First-principles data

rhombohedral Ag2GaSr (R-3m, No. 166) / PBEsol / near-Fermi-level density of states (DOS, window half-width ≈ 0.2 eV) 0.486 states/eV per atom / average v_F 7.122 10⁵ m/s
hexagonal MgNaPt4 (P-6, No. 174) / SevenNet-0 (machine-learned potential) (remark: without LO-TO splitting) / highest phonon wavenumber at q = 0 (without LO–TO splitting) 263 cm^-1
monoclinic C2MnO6 (P2_1/c, No. 14), ferromagnetic / LDA / magnetic moment per atom 0.33 μB/atom
cubic Cl6Cs2PbV (Fm-3m, No. 225) / PBEsol / bulk elastic modulus 33 GPa
B2 MgAg (Pm-3m) / PBEsol / atomic volume 17.7 Å^3/atom [measured: volume 16.85 Å³/atom (diffraction)]
rutile GeO2 (P42/mnm), at 5 GPa / PBEsol / volume change -2.068 %
orthorhombic IrNbO8Ru2 (Cmm2, No. 35) / PBE / near-Fermi-level density of states (DOS, window half-width ≈ 0.4 eV) 0.470 states/eV per atom
W3TaS4Se4 (P3m1), +1.6% biaxial strain in the (0001) plane / GFN1-xTB (tight binding) / near-Fermi-level density of states (DOS, window half-width ≈ 0.4 eV) 0.276 states/eV per atom / energy relative to the unstrained structure 5.693 meV per atom / mean biaxial stress (tension positive) 3.126 GPa
cubic Ba2O6SnZr (Fm-3m, No. 225), at a pressure of 4 GPa / HSE06@PBE / calculated bandgap energy 6.37 eV [measured: BaZr0.5Sn0.5O3 (alloy, Pm-3m) at ambient pressure: band gap 4.2 eV (UV-vis diffuse reflectance at room temperature)]
monoclinic GeO4Sn3 (Cm, No. 8) / LDA (remark: doubtful: it includes the strain energy of another functional's geometry) / enthalpy of formation -1.46 eV per atom
monoclinic O4ScTa (Pc, No. 7) / TPSS (remark: doubtful) / hole eff. mass (directional harmonic avg.) 3.574 m0
cubic Cu6PdPt (Fm-3m, No. 225) / vdW-DF-cx / atomic volume 12.4 Å^3/atom
rhombohedral MgSe2Zn (R3m, No. 160), at a pressure of 3 GPa / PBEsol / calculated smallest direct gap 1.739 eV
triclinic Li2O7W2 (P-1, No. 2), (001) plane strained biaxially by +1% / PET-OMat-S (machine-learned potential) / atomic volume 13.2 Å^3/atom [measured: unstrained Li2O7W2 (P-1): volume 12.26 Å³/atom (diffraction)]
trigonal Mg3P2 (P-3m1, No. 164) / PBE+D3 / m_e* 0.34 m0
W4S3Se5 (P3m1), +2.25% uniaxial strain along [0001] / r2SCAN+D3(BJ) / m_e* 0.41 m0
vacancy-ordered double perovskite Cl6Cs2Te / PBEsol / calculated bandgap energy 2.56 eV [measured: optical gap 3.15 eV (powder, 300 K, UV-vis absorption)]
monoclinic Li5O5Ta (C2/m, No. 12), ε = +1.6% along [100], all other strain components zero / PBE (remark: doubtful) / m_e* 0.99 m0
γ-NOTa, (001) plane strained biaxially by +0.8% / PET-OMAD-S (machine-learned potential) / atomic volume 13.5 Å^3/atom [measured: unstrained NOTa (C2/m): volume 13.51 Å³/atom (diffraction)]
AlN, sheet / PBE / calculated smallest direct gap 3.602 eV
ScInN2 (Pmm2), +1.5% biaxial strain in the (001) plane / PBEsol / m_e* 0.19 m0
trigonal CdCl6Ge2 (P-3m1, No. 164) / LDA / bulk elastic modulus 26 GPa
HfNbN2 (P4/mmm) / r²SCAN / atomic volume 11.3 Å^3/atom
monoclinic AlGaIn2O6 (Cm, No. 8), +6.75% [001]/[010] shear strain / PBEsol / energy relative to the unstrained structure 5.488 meV per atom / shear stress τ 2.234 GPa
orthorhombic GaIn3P3Sb (Pmm2, No. 25) / PBE (remark: doubtful: it includes the strain energy of another functional's geometry) / enthalpy of formation -0.16 eV per atom
Al3B4N7 (Cm), at 8 GPa / LDA / m_e* 0.56 m0
C54 Si2Ti (Fddd, No. 70), (001) plane strained biaxially by +1% / MACE-MPA-0 (machine-learned potential) / energy relative to the unstrained structure 2.300 meV per atom / mean biaxial stress (tension positive) 2.621 GPa
tetragonal HfO6Pb2Ti (I4mm, No. 107) / HSE06 / calculated bandgap energy 3.47 eV
ramsdellite MnO2 (Pnma, No. 62), (001) plane strained biaxially by +1.5% / PBE+U / magnetic moment per atom 0.00 μB/atom
orthorhombic HfMgZr2 (Pmm2, No. 25), at a pressure of 8 GPa / MACE-MPA-0 (machine-learned potential) / atomic volume 20.7 Å^3/atom
Li2Mg2NP (R3m) / PBE+D3(BJ) / hole eff. mass (directional harmonic avg.) 0.333 m0
cubic SiSn (Pm-3m, No. 221) / PBE (remark: doubtful: it includes the strain energy of another functional's geometry) / enthalpy of formation 0.50 eV per atom